Simulation summary

Q: What does HSE06+D3 give for AgAuBaF12 (Pmm2)?
A: The calculated E_gap is 2.7 eV.

Q: What does rev-vdW-DF2 give for BiSbSe2Te (R3m)?
A: The formation energy is -0.2 eV per atom.

Task: estimate the hybrid DFT (HSE06) result for hafnium incorporated on the indium sublattice (HfIn) in chalcopyrite CuInTe2 (site fraction 1/8).
Answer: calculated maximum gap around the Fermi energy 0.804 eV, calculated occupied-unoccupied gap 0.277 eV, total spin magnetic moment of the cell 1 μ_B and largest local magnetic moment (spin contribution) 0.514 μ_B
Measurements on undoped CuInTe2 (I-42d) find a band gap of 0.95 eV.

Q: What does PET-OMat-S (machine-learned potential) give for Cu2In2S3Se3Sr2 (Cm)?
A: The isotropic aggregate VS is 1.867 km s⁻¹ and the θD from elastic constants is 219.6 K.

Task: estimate the hybrid DFT (HSE06) result for a neutral strontium monovacancy (VSr) in Al2PtSr (R-3m) (32-atom host supercell, chemical potentials taken from the elemental phases) (remark: doubtful: it includes the strain energy of another functional's geometry).
Answer: defect formation enthalpy ΔHf 1.7 eV

Q: What does rev-vdW-DF2 give for nickel incorporated on the tantalum sublattice (NiTa) (site 2 of 2) in 6R-S2Ta (site fraction 1/8)?
A: The density of states within about 0.4 eV of the Fermi energy is 0.419 states/eV per atom.

Task: estimate the DFT-LDA result for PbMnBr4 (P2/m) (remark: doubtful).
Answer: harmonic mean of the directional hole effective masses 1.522 mₑ

Task: estimate the r2SCAN+D3(BJ) result for a sheet of Pt3Sn2SeS9 (Cm) (1 layer).
Answer: calculated min. direct gap 1.493 eV

Q: What does HSE06+D3(BJ) give for arsenic incorporated on the selenium sublattice (AsSe) (site 3 of 3) in ordered GeS0.5Se1.5 (Cm) (5.56% As substitution)?
A: The calculated maximum gap around the Fermi energy is 1.664 eV, the calculated occupied-unoccupied gap is 1.664 eV, the total spin magnetic moment of the cell is 1 μ_B and the largest local magnetic moment (spin contribution) is 0.404 μ_B.

Task: estimate the DFT (r2SCAN) result for a neutral Te vacancy in Pt2Te3 (R-3c) (30-atom cell).
Answer: average outward movement of the atoms coordinating the defect site 0.036 Å and largest displacement magnitude among host-lattice atoms 0.171 Å

Task: estimate the HSEsol result for neutral nickel on the zirconium site (NiZr) in CrNi4Zr (F-43m) (supercell size: 24 atoms) (remark: not the ground state).
Answer: density of states within about 0.4 eV of the Fermi energy 0.477 states/eV per atom, degree of spin polarisation around EF -25.69 %, total spin magnetic moment of the cell 25.06 μ_B and largest local magnetic moment (spin contribution) 3.719 μ_B

Q: What does optB88-vdW give for Bi substituting for Ni in B20 NiSi (P213) (1 in 16) (remark: doubtful: it includes the strain energy of another functional's geometry)?
A: The substitution energy is 4.4 eV.